Calculated properties

formula	space group	case	theory	remark	result	experiment
GaSb	R-3m	-	r²SCAN	-	bulk modulus 51 GPa	GaSb (6-coordinate): bulk modulus = 58.8 GPa (high-pressure phase)
HfZrTiS6	P3m1	-	vdW-DF3-opt2	-	energy of formation -1.64 eV per atom	-
MgLa2HfO6	R3	-	MACE-MPA-0 (machine-learned potential)	without LO-TO splitting	top optical phonon 679 cm⁻¹	-
CsRhS2	Immm	-	PET-OMat-S (machine-learned potential)	-	elastic Debye temperature 144.3 K	-
BaCaBiF	P4/nmm	-	DFT-LDA	-	energy of formation -2.21 eV per atom	-
CsKRb2Mg4As4	I4mm	-	PET-OMat-S (machine-learned potential)	without LO-TO splitting	top optical phonon 295 cm⁻¹	-
hexagonal Mn3Ge	P63/mmc	-2.25% uniaxial strain along [0001]	r²SCAN	-	density of states within about 0.2 eV of the Fermi level 0.691 states/eV per atom; spin polarisation near the Fermi level -21.74 %; largest spin moment on one atom 3.521 μB; energy relative to the unstrained cell 3.859 meV/atom; uniaxial stress, positive in tension -4.029 GPa	unstrained Mn3Ge (hexagonal, breathing kagome, P63/mmc): ordered moment = 2.2 μB (for Mn, 10 K, polarized neutron diffraction)
RbKAuAs	Ama2	at 1.5 GPa	DD-RSH-CAM	-	theoretical band gap 2.05 eV	-